Simulation summary

## W₃MoSSe₇ in P3m1, +1% biaxial strain parallel to (0001)
rev-vdW-DF2 results
unit-cell edge length a: 3.318 Å
lattice constant c: 25.87 Å
density: 8.299 g cm⁻³
mean distance to the closest neighbouring atom: 2.530 Å
min. S–1NN distance: 2.442 Å
maximum distance from S to its first-shell neighbors: 2.442 Å

## TmNi₁₀Si₂ in P4/nmm
DFT-PBE results
unit-cell edge length a: 8.135 Å
lattice constant c: 4.656 Å
experimental value: a = 8.168, c = 4.654 Å (diffraction)

## Y₅Fe₂Co₃Ga in Cmcm
DFT-PBE results
unit-cell edge length a: 4.189 Å
cell length b: 10.12 Å
lattice constant c: 20.41 Å

## TlGaBi₂ in P4/mmm
DFT-PBEsol results
unit-cell edge length a: 3.650 Å
lattice constant c: 8.116 Å
density: 10.63 g cm⁻³
mean distance to the closest neighbouring atom: 3.203 Å

## MoSeTe in R3m, +1.2% biaxial strain parallel to (0001)
PBE+D3(BJ) results
unit-cell edge length a: 3.429 Å
lattice constant c: 19.43 Å
density: 7.616 g cm⁻³
mean distance to the closest neighbouring atom: 2.601 Å
min. Mo–1NN distance: 2.545 Å
maximum distance from Mo to its first-shell neighbors: 2.713 Å

## Ni₂AuSn in Cmcm, +2.4% biaxial strain parallel to (001)
DFT-PBEsol results
unit-cell edge length a: 6.212 Å
cell length b: 8.991 Å
lattice constant c: 4.178 Å
density: 12.33 g cm⁻³
mean distance to the closest neighbouring atom: 2.585 Å
min. Ni–1NN distance: 2.565 Å

## HgBiO₂ in P4mm, under 8 GPa pressure
DFT-PBE results
unit-cell edge length a: 3.920 Å
lattice constant c: 4.225 Å
density: 11.30 g cm⁻³
mean distance to the closest neighbouring atom: 2.274 Å
min. Hg–1NN distance: 2.373 Å
maximum distance from Hg to its first-shell neighbors: 2.373 Å

## Cu2In2SSe3 in C2
DFT (LDA) results
unit-cell edge length a: 12.67 Å
cell length b: 5.635 Å
lattice constant c: 5.645 Å
density: 5.755 g cm⁻³
mean distance to the closest neighbouring atom: 2.351 Å
β angle of the conventional unit cell: 116.4 °

## Ba₂SrTi₃O₉ in Pm, +1.6% biaxial strain parallel to (001)
DFT-PBE results
unit-cell edge length a: 4.130 Å
cell length b: 4.030 Å
lattice constant c: 11.93 Å
density: 5.434 g cm⁻³
mean distance to the closest neighbouring atom: 2.069 Å
min. Sr–1NN distance: 2.653 Å

## Fe₆GaSn in P6̄m2, under 5 GPa pressure
DFT-PBE results
unit-cell edge length a: 5.260 Å
lattice constant c: 4.232 Å
density: 8.573 g cm⁻³
mean distance to the closest neighbouring atom: 2.517 Å
min. Fe–1NN distance: 2.434 Å
maximum distance from Fe to its first-shell neighbors: 2.825 Å

## yttrium tantalate (YTaO₄) in P4̄m2
DFT-PBE results
unit-cell edge length a: 3.589 Å
lattice constant c: 5.412 Å
density: 7.952 g cm⁻³
mean distance to the closest neighbouring atom: 2.105 Å
experimental value: YTaO4 (phase not stated): density 7.5 g/cm³ (Nb-activated phosphor)

## Cd₂Sb₂Te₅ in P3̄m1, +0.75% uniaxial strain parallel to [112̄0]
PBE+D3(BJ) results
unit-cell edge length a: 4.280 Å
density: 6.946 g cm⁻³
mean distance to the closest neighbouring atom: 2.994 Å
min. Cd–1NN distance: 2.991 Å
maximum distance from Cd to its first-shell neighbors: 3.015 Å